formula; space group; theory; volume [Å³ per atom]; expt.
calcite-type ScBO3; R-3c; PET-OMAD-S (machine-learned potential); 9.9; volume = 9.93 Å³/atom (diffraction)